We ran PET-OMat-S (machine-learned potential) on Cu2HgGeS2Te2 (C2) (+2% biaxial strain in the (010) plane, other dimensions held) and found that its lowest optical phonon at the zone centre (negative if imaginary) is 37.45 cm⁻¹.
When the cesium rubidium iodide Cs₂RbI₃ (P-3m1) is calculated with PBEsol, the lowest optical phonon at the zone centre (negative if imaginary) is 33.98 cm⁻¹, the mean electronic relative permittivity is 2.876, the long-wavelength refractive index (mean over directions) is 1.696 and the birefringence (extraordinary less ordinary index) is 0.003.
When TaNbMo2 (F-43m) is calculated with SevenNet-l3i5 (machine-learned potential), the lowest optical phonon at the zone centre (negative if imaginary) is 113.4 cm⁻¹.
When ICl₃ (P-1) (at p = 6 GPa) is calculated with PBEsol+D3, the volume is 22 Å³/atom. In the lab, ICl3 (P-1) at ambient pressure shows a volume of 29.24 Å³/atom (123 K, diffraction).
We ran SevenNet-l3i5 (machine-learned potential) on RbCuSe (P-6m2) and found that its volume is 27 Å³/atom.
When the rubidium potassium niobium oxide Rb₂KNbO₄ (I-42m) is calculated with r2SCAN, the bulk modulus is 32 GPa.
When Z phase (CrNbN) (applied [100]–[001] shear of +4.5%) is calculated with r2SCAN (remark: without LO-TO splitting), the highest zone-center phonon is 577 cm-1.
We ran PBEsol on intermetallic HfZrIn (P6₃/mmc) and found that its density of states within about 0.4 eV of the Fermi level is 0.983 states/eV per atom, its shear modulus (Hill average) is 52.18 GPa, its Young's modulus (Hill average) is 135.5 GPa, its elastic constant C11 is 188.9 GPa, its elastic constant C12 is 100.5 GPa and its elastic constant C13 is 56.67 GPa.
When Ca₃SSe₂ (P-3m1) is calculated with MS2, the volume is 25 Å³/atom.
When RbCsIBr (Imm2) is calculated with rVV10 (remark: doubtful: it includes the strain energy of another functional's geometry), the energy of mixing from CsRbBr2 and CsRbI2 in the P-6m2 structure is 8.745 meV/atom.
We ran PET-OMAD-S (machine-learned potential) on Sn3PbSi2 (Imm2) and found that its lowest optical phonon at the zone centre (negative if imaginary) is 34.08 cm⁻¹.
When HfTiIr6 (Fm-3m) is calculated with RPA@r2SCAN, the energy of mixing from TiIr3 and HfIr3 in the Pm-3m structure is 1.354 meV/atom.
We ran r2SCAN on Sr2TiO3F2 (P4/nmm) and found that its volume is 14 Å³/atom.
We ran rSCAN on LaCuOS (P4/nmm) and found that its calculated smallest direct gap is 2.201 eV. In experiments on LaCuOS (P4/nmm), the band gap is 3.14 eV (tetragonal, direct).
When LaHCl2 (R3m) is calculated with rVV10, the electron effective mass is 4.35 m_e.
We ran PET-OMat-S (machine-learned potential) on Y2Pt3CuAl2 (P3m1) and found that its formation energy is -1.0 eV/atom.